First-principles data

compound; space group; system; functional; result; measured
WMo2ReS8; Pmm2, orthorhombic; P atom occupying a S lattice site (PS) (next to 1 Mo and 2 W), x_P = 12.5%; r²SCAN+D3(BJ); "a 3.190 angstrom; length of lattice vector b 11.85 angstrom; c-axis length 5.502 angstrom; doped-site bond distance d_avg, averaged over the 3 nearest neighbours 2.413 angstrom; ΔV_atom/V_atom -2.967 %"; -
C49-titanium disilicide; -; (001) slab, 5.3 Å thick; DFT (LDA); near-Fermi-level density of states (DOS, window half-width ≈ 0.2 eV) 0.454 states/eV per atom; -
CaMgSi; Pnma; (010) surface, 6.6 Å film; DFT-PBEsol; CBM depth below vacuum 3.67 eV; -
ordered Ge0.5Si0.5O2; Pmn21, orthorhombic; (100) slab, 7.0 Å thick; DFT-PBEsol; "mean NN distance 1.762 angstrom; slab thickness d between the centres of the outermost atoms 6.127 angstrom; minimum distance between any two atoms 1.652 angstrom"; -
ordered Sn0.5Ge0.5BrI; P2/m, monoclinic; 2D slab, 2L; HSE06@PBE; ionization potential (IP) 6.35 eV; -
In2GaAs3; I-4m2; neutral In vacancy, 30-atom cell; DFT-PBEsol; computed electronic gap between occupied and empty levels 0.000 eV; -
zincblende zinc telluride; -; (110) slab, 6.4 Å thick; DFT (LDA); ionization potential (IP) 5.33 eV; ionisation energy 5.76 eV ((110) face)
cubic boron phosphide; -; (110) slab, 6.4 Å thick; DFT-HSE06; computed direct band gap 2.405 eV; BP (F-43m): smallest direct gap 4.25 eV (film, photo- and electroreflectance)
AuGa2; Fm-3m, cubic; (111) slab, 7.2 Å thick; DFT-PBE; E_surf 0.59 J m⁻²; -
Sn2GeSe6; P-3m1, trigonal; Bi atom occupying a Sn lattice site (BiSn), 1 out of 8; r²SCAN+D3(BJ); energy of substitution 1.14 eV; -
LiGaTe2 (lithium gallium telluride); R3m, rhombohedral; neutral Te vacancy (VTe) (next to 3 Ga and 1 Li), 28-atom host supercell, chemical potentials taken from the elemental phases; DFT-PBEsol; E_form 2.93 eV; -
ZrTa2Nb3N6; Cm, monoclinic; neutral N vacancy (VN) (next to 5 Nb and 1 Zr), 36-atom host supercell, chemical potentials taken from the elemental phases; DFT-PBEsol; E_form 2.91 eV; -
AlCo; P-6m2; -; DFT-PBE; magnetic moment 0.31 μ_B/atom; -
Ga3P3H2; R3m, rhombohedral; 2D slab, 1 monolayer; PET-OMat-S+D3(BJ) (machine-learned potential); ΔHf -0.18 eV atom⁻¹; -
LiGaS2 (lithium thiogallate); I-42d, tetragonal; (110) slab, 10.0 Å thick; HSE06@PBE; ionization potential (IP) 7.08 eV; -
IrCu6Al; P4/mmm, tetragonal; Au atom occupying an Ir lattice site (AuIr), 1 out of 4; DFT-PBE; near-Fermi-level density of states (DOS, window half-width ≈ 0.4 eV) 0.368 states/eV per atom; -